DFT-PBEsol predicts that WTeMo2O12 [Cm, No. 8] (-1.5% biaxial strain parallel to (001)) has an atomic volume of 14 Å³/atom.
DFT-PBE gives NaMoO2 [R-3m, No. 166] (-1.2% biaxial strain parallel to (0001)) an atomic volume of 10 Å³/atom.
PBE+D4 predicts that ZnIn2Se4 [I-4] has an atomic volume of 27 Å³/atom. Experiment gives it a volume of 26.60 Å³/atom (diffraction).
rVV10 predicts that MgCdPb2O4 [I4mm, No. 107] (+0.8% biaxial strain parallel to (001)) has an atomic volume of 18 Å³/atom.
DFT-r2SCAN predicts that cubic perovskite lead metastannate has an atomic volume of 14 Å³/atom. Experimentally, PbSnO3 (Fd-3m) has a volume of 15.39 Å³/atom (diffraction).
PET-OMAD-S (machine-learned potential) gives SiGe [P3m1, No. 156] (-1% [0001] uniaxial strain) an atomic volume of 21 Å³/atom.
PBE+D3(BJ) gives ZnAl2SnO6 [P-3m1, No. 164] (-1% biaxial strain parallel to (0001)) an atomic volume of 11 Å³/atom.
DFT-PBEsol gives full-Heusler MnCo2Si an atomic volume of 11 Å³/atom. In the lab, it shows a volume of 11.09 Å³/atom (diffraction).
DFT-PBEsol gives jacutingaite Pt2HgSe3 an atomic volume of 21 Å³/atom. In the lab, Pt2HgSe3 (C2/m) shows a volume of 23.82 Å³/atom (diffraction).
DFT-PBE predicts that BaSrTiZrO6 [F-43m, No. 216] (-2.4% biaxial strain parallel to (001)) has an atomic volume of 13 Å³/atom.
DFT-PBEsol predicts that spinel CuCrTiS4 [Imma, No. 74] (-0.5% biaxial strain parallel to (100)) has an atomic volume of 17 Å³/atom.
PBE+D3(BJ) gives CuSn3O4 [P4mm, No. 99] an atomic volume of 16 Å³/atom.